Nb3Te2 (#139) ((001) in-plane biaxial strain of +2%) was studied in HSE06+D3(BJ), where its lowest Γ-point phonon frequency excluding acoustic modes (imaginary reported as negative) equals 49.07 cm-1.
Cl2Cs2F4Te (#139) was studied in PBEsol, where its cell volume per atom equals 30.4 Å3/atom.
L21 Co2MnSn was studied in r2SCAN, where its calculated band-gap energy equals 0.00 eV.
rock-salt ZrN (Fm-3m) was studied in AM05, where its cell volume per atom equals 11.8 Å3/atom. In the lab, it shows a volume of 11.99 Å³/atom (diffraction).
Within PET-MAD-S 1.6 (machine-learned potential), Mg5PdSn (#123) is found to have an E_form of -0.32 eV/atom.
cubic perovskite Cl3CsYb (uniaxial [110] strain of +1.6%) was studied in PBEsol, where its density equals 4.591 g cm⁻³ and its average Poisson strain equals -0.482 %.
Within PBEsol, Rh3Ru (#139) is found to have a cell volume per atom of 13.5 Å3/atom.
F3Li2Rb (#71) was studied in LDA (remark: doubtful), where its mh* (harmonic average over directions) equals 2.401 m0.
Within PET-OMAD-S (machine-learned potential), BaMgTe2 (#166) is found to have a cell volume per atom of 33.0 Å3/atom.
InSb2ScSe2Te4 (#6) was studied in rVV10, where its calculated band-gap energy equals 0.00 eV.
Ga3In3S3Se2Te (#157) was studied in HSE06+D3(BJ), where its cell volume per atom equals 25.3 Å3/atom.
Within MACE-MPA-0 (machine-learned potential), VW3 (#63) is found to have a B0 of 328 GPa.